DFT results

Task: estimate the DFT-LDA result for Ga1 Na1 O4 Pb1 (I-4, No. 82) (remark: doubtful: it relaxed to a cell whose proportions differ from the given one's by over 8%; without LO-TO splitting).
Answer: highest-frequency Γ mode without LO–TO splitting 655 cm^-1

Task: estimate the HSE06 hybrid DFT result for ordered LaPtSb0.5P0.5 (P3m1, No. 156).
Answer: density of states within about 0.2 eV of the Fermi energy 0.336 states/eV per atom

Q: What does HSE06 hybrid DFT give for Ag4 Ca1 Cd1 (F-43m, No. 216)?
A: The computed Eg is 0.0 eV.

Task: estimate the PET-OMat-S (machine-learned potential) result for Al4 Ni1 Pt1 Rh2 (R-3m, No. 166) (remark: without LO-TO splitting).
Answer: highest-frequency Γ mode without LO–TO splitting 323 cm^-1

Q: What does MACE-MPA-0 (machine-learned potential) give for Hg1 I2 O2 Sn1 Sr1 (Cm, No. 8)?
A: The ΔHf is -1.4 eV per atom.

Q: What does r2SCAN meta-GGA give for CsRbK2Au2Bi2 (Pm) (remark: doubtful)?
A: The hole conductivity effective mass (directional harmonic mean) is 1.649 m₀.

Q: What does DFT (PBEsol) give for Ga3AlNSb3 (Pmm2)?
A: The ΔHf is 0.1 eV per atom.

Q: What does DFT (PBEsol) give for ordered ZrRhAs0.25P0.75 (P-43m, No. 215)?
A: The orientationally averaged electronic relative permittivity εr,∞ is 16.14, the static refractive index n(0) averaged over directions is 4.018 and the refractive index difference ne − no is 0.000.

Task: estimate the vdW-DF-C09 result for ordered RbMg0.5Cd0.5F3 (Fm-3m, No. 225) (biaxially strained by +2.25% in the (001) plane).
Answer: average volume per atom 16 Å3/atom

Task: estimate the r2SCAN meta-GGA result for AgAuSn (I4mm).
Answer: average volume per atom 20 Å3/atom

Task: estimate the HSE06 hybrid DFT result for Ba4 Ge1 S5 (I4, No. 79) (pressurized to 2 GPa).
Answer: computed direct band gap 3.017 eV

Task: estimate the DFT-LDA result for Cu1 O2 Tl1 (R-3m, No. 166) (remark: without LO-TO splitting).
Answer: highest-frequency Γ mode without LO–TO splitting 634 cm^-1

Q: What does WC give for Y2PtZn (P4/mmm)?
A: The density of states within about 0.2 eV of the Fermi energy is 0.564 states/eV per atom and the mean Fermi velocity ⟨vF⟩ is 5.041 10⁵ m/s.

Task: estimate the DFT-LDA result for Ag1 Ni2 Ru1 (R-3m, No. 166) (constrained to the CoNi2Ag lattice).
Answer: density of states within about 0.2 eV of the Fermi energy 1.122 states/eV per atom

Task: estimate the r2SCAN meta-GGA result for Co6 Sc3 Ti1 Zr2 (Cmmm, No. 65) (biaxially strained by -2.4% in the (001) plane) (remark: doubtful: two programs disagree under PBEsol).
Answer: magnetic moment per atom 0.3 μB/atom

Task: estimate the r2SCAN meta-GGA result for HgGa4P4Se (R3m).
Answer: computed Eg 1.2 eV

Q: What does r2SCAN-L give for Hf3 N4 V1 (P-6m2, No. 187)?
A: The average volume per atom is 11 Å3/atom.

Q: What does HSE06 hybrid DFT give for Co4 Ga3 Ge1 (P4/mmm, No. 123) (+1% axial strain in the [110] direction)?
A: The density of states within about 0.2 eV of the Fermi energy is 0.323 states/eV per atom, the near-EF spin polarization is -17.82 % and the largest on-site spin moment is 1.087 Bohr magnetons.

Task: estimate the r2SCAN+SOC result for ordered Zn0.2Cd0.8Se (I-4, No. 82).
Answer: average volume per atom 27 Å3/atom

Q: What does MS2 give for Ca1 Cd1 Na1 Sb1 (F-43m, No. 216)?
A: The average volume per atom is 27 Å3/atom.

Task: estimate the PET-OMat-S+D3(BJ) (machine-learned potential) result for Be2 Cd2 Hg1 Te5 (R3m, No. 160).
Answer: stiffness matrix element C44 12.52 GPa, ν_VRH 0.344, speed of sound (longitudinal, polycrystalline) 3.275 km/s, isotropic aggregate VS 1.599 km/s and Debye temperature from elastic wave velocities 173.4 K

Q: What does HSE06 hybrid DFT give for Nb1 Si4 Zr3 (Pm, No. 6)?
A: The density of states within about 0.2 eV of the Fermi energy is 0.351 states/eV per atom.

Q: What does r2SCAN+D4 give for NaCl-type SrO (-0.8% axial strain in the [111] direction) (remark: without LO-TO splitting)?
A: The highest-frequency Γ mode without LO–TO splitting is 220 cm^-1.
Measurements on unstrained SrO (Fm-3m) find a highest zone-centre phonon of 227 cm⁻¹ (infrared dielectric response).

Q: What does PBEsol+DMFT give for C1 La1 Ti1 (Pmmn, No. 59)?
A: The largest persistent d-electron local moment in the paramagnet is 0.128 Bohr magnetons, the largest unscreened (instantaneous) d-shell local moment is 1.533 Bohr magnetons and the quasiparticle mass renormalisation is 1.067.

Task: estimate the RS-DDH result for LuSbI6 (C2) (-1% biaxial strain in the (001) plane).
Answer: computed direct band gap 3.591 eV

Q: What does r2SCAN+SOC give for α′-Ag3In (Pm-3m, No. 221)?
A: The density of states within about 0.2 eV of the Fermi energy is 0.289 states/eV per atom and the mean Fermi velocity ⟨vF⟩ is 12.61 10⁵ m/s.

Q: What does DFT-LDA give for ordered Mg0.2Cd0.2Zn0.6S (R3m, No. 160)?
A: The hole conductivity effective mass (directional harmonic mean) is 0.483 m₀.

Q: What does r2SCAN meta-GGA give for Al2 O3 (R-3, No. 148)?
A: The crystal density is 3.794 g/cm^3, the average nearest-neighbour interatomic distance is 1.846 Å, the lattice parameter a is 4.802 Å, the c is 13.41 Å and the average Al-site bond length (6 nearest neighbors) is 1.916 Å.
When Al2 O3 (sapphire, R-3c) is measured, the density is 3.98 g/cm³ (293 K).

Q: What does r2SCAN meta-GGA give for Hf4N (Cmmm) (on the lattice of Ti4N)?
A: The average nearest-neighbour interatomic distance is 2.086 Å and the average first-shell bond length around the Hf site is 2.100 Å.

Q: What does vdW-DF2 give for Al3 Cu2 Ta1 (P4/mmm, No. 123)?
A: The density of states within about 0.2 eV of the Fermi energy is 0.434 states/eV per atom.

Q: What does MACE-MPA-0 (machine-learned potential) give for Ba1 Ca2 La1 Ni1 (P4/mmm, No. 123)?
A: The average volume per atom is 37 Å3/atom.

Q: What does vdW-DF-C09 give for Ge2 Pb1 Si2 Sn3 (C2, No. 5) (remark: doubtful: it includes the strain energy of another functional's geometry)?
A: The formation energy referenced to the I212121 phases of Sn2GeSi and Pb2GeSi is 1.263 meV atom⁻¹.